DFT results

CuBiH4 in Cmmm, No. 65 | SevenNet-l3i5 (machine-learned potential) (remark: doubtful: it relaxed to a cell whose proportions differ from the given one's by over 8%) | lowest Γ-point phonon frequency excluding acoustic modes (imaginary reported as negative) -29.18 cm⁻¹
YbSnWO6 in P4mm, No. 99, at 9 GPa | PBEsol | a-axis lattice constant 3.810 Å | c-axis lattice parameter 7.874 Å | density ρ 8.303 g/cc | average nearest-neighbour interatomic distance 1.955 Å | shortest W nearest-neighbour distance 1.837 Å | longest center-to-vertex distance in the W coordination polyhedron 1.907 Å
ordered PbHf0.5Ti0.5O3 in P4/mmm, No. 123 | LDA | orientationally averaged effective hole mass (harmonic average) 0.426 m0
KScSn2O6 in Amm2 | PBE | cell volume per atom 13.8 A^3/atom
ordered Hf0.5Ti0.5N in P4/mmm, No. 123, +1% biaxial strain in the (100) plane | revPBE | density of electronic states g(E) within roughly 0.2 eV on either side of the Fermi level 0.405 states/eV per atom | ⟨vF⟩ 7.431 10⁵ m/s
CdCl2, sheet, +1% biaxial strain in its plane | MACE-MPA-0 (machine-learned potential) | energy relative to the unstrained structure 0.943 meV atom⁻¹ | mean in-plane 2D stress (positive = tensile) 0.333 N/m
SiC in P63mc, +0.5% biaxial strain in the (0001) plane | PET-OMat-S (machine-learned potential) | cell volume per atom 10.6 A^3/atom; vs experiment: unstrained SiC (24-layer polytype, R3m): volume = 10.37 Å³/atom (diffraction)
SnGeRhVSe6, 2D form | PBE | average nearest-neighbour interatomic distance 2.495 Å | vertical distance between the top and bottom atoms 3.838 Å | a-axis lattice constant 6.559 Å | average Se-site bond length (3 nearest neighbors) 2.552 Å
BiTiO3 in R3m, No. 160 | SevenNet-0 (machine-learned potential) (remark: without LO-TO splitting) | ω_max(Γ) 483 cm⁻¹
Y2Sc2InN5 in Cm, No. 8 | PET-OMat-S (machine-learned potential) (remark: without LO-TO splitting) | ω_max(Γ) 531 cm⁻¹
Cd2ZnTe3 in P3m1, No. 156, -1.2% biaxial strain in the (0001) plane | PET-OMat-S (machine-learned potential) | cell volume per atom 33.5 A^3/atom
Cu3SbSe4 in I-42m, +1% biaxial strain in the (001) plane | PBE | cell volume per atom 24.4 A^3/atom; vs experiment: unstrained Cu3SbSe4 (I-42m): volume = 22.59 Å³/atom (diffraction)
Na4SnS4 in P-42_1c, No. 114, +1% uniaxial strain along [110] | PBE | cell volume per atom 24.7 A^3/atom
MnCu3 in Pm-3m, No. 221 | PBE (remark: not the ground state) | elastic modulus C44 77.02 GPa | maximum site-projected spin moment 3.612 Bohr magnetons | Poisson's ratio νH in the Hill approximation 0.329 | longitudinal sound velocity vl (polycrystalline) 4.829 km/s | polycrystalline shear wave velocity 2.436 km/s | Debye temperature derived from elastic moduli 347.8 K
BaSrFeBiO6 in F-43m, No. 216, +3.6% biaxial strain in the (001) plane | LDA (remark: not the ground state) | total magnetic moment per atom 0.30 μB per atom
4H-ZnS, -4.5% biaxial strain in the (0001) plane, other dimensions held | HSE06@PBE | calculated energy band gap 3.48 eV; vs experiment: unstrained ZnS (4H, P63mc): band gap = 3.85 eV
CaZn2O3 in P3m1 | r2SCAN | density ρ 4.432 g/cc | average nearest-neighbour interatomic distance 2.019 Å | a-axis lattice constant 3.400 Å | c-axis lattice parameter 16.38 Å | average Ca-site bond length (4 nearest neighbors) 2.187 Å
TiSiC2 in P3m1, No. 156 | HSE06 | calculated lowest direct bandgap 2.232 eV
ordered Cd0.2Zn0.8Se in I-4m2, No. 119, -3% biaxial strain in the (100) plane | PBEsol | electron effective mass m* 0.09 m0
MnNiP2S6 in C2, No. 5, -3.6% biaxial strain in the (001) plane | rev-vdW-DF2 | a-axis lattice constant 5.672 Å | lattice constant b 9.834 Å | c-axis lattice parameter 6.686 Å | density ρ 3.410 g/cc | average nearest-neighbour interatomic distance 2.110 Å | shortest S nearest-neighbour distance 2.024 Å
AlInO3 in R3c, No. 161, at 5 GPa | PBE | a-axis lattice constant 5.162 Å | c-axis lattice parameter 13.31 Å | density ρ 6.154 g/cc | average nearest-neighbour interatomic distance 1.936 Å | shortest O nearest-neighbour distance 1.892 Å | longest center-to-vertex distance in the O coordination polyhedron 2.302 Å
AgH4AsO4 in P2/m, No. 10 | PBE+D3(BJ) | electron effective mass m* 0.66 m0
CdPbS2 in P3m1, on the lattice of CdHgS2 | PBE+D3(BJ) (remark: without LO-TO splitting) | ω_max(Γ) 329 cm⁻¹
Tl2PbSnF6 in P4/mmm | r2SCAN (remark: doubtful) | electron effective mass m* 0.53 m0
Fe3C in Cmcm, No. 63, at 6 GPa | r2SCAN+rVV10 | total magnetic moment per atom 1.62 μB per atom; vs experiment: Fe3C (cementite, Pnma) at ambient pressure: saturation moment per atom = 1.2 μB (291 K, average per Fe atom at 18 C)
SrSnO2, 2D form | PBEsol | average in-plane Young's modulus of the sheet 33.36 N/m
Pb3ZrTi2O9 in Pm, No. 6 | PBEsol (remark: doubtful) | electron effective mass m* 0.96 m0
Cs5Mn2FeO6 in I-42d, No. 122 | PBE+U | a-axis lattice constant 8.867 Å | c-axis lattice parameter 17.40 Å
ordered Cd0.5Zn0.5O in P-4m2, No. 115 | SevenNet-l3i5 (machine-learned potential) | ΔHf -1.20 eV/atom
NiGa4 in I4/mmm | r2SCAN | lowest Γ-point phonon frequency excluding acoustic modes (imaginary reported as negative) 81.26 cm⁻¹
ordered CdS0.25Se0.25Te0.5 in P3m1, No. 156 | mBJ | orientationally averaged effective hole mass (harmonic average) 0.410 m0
ScBiO3 in R3c, No. 161 | PW91 | calculated lowest direct bandgap 3.023 eV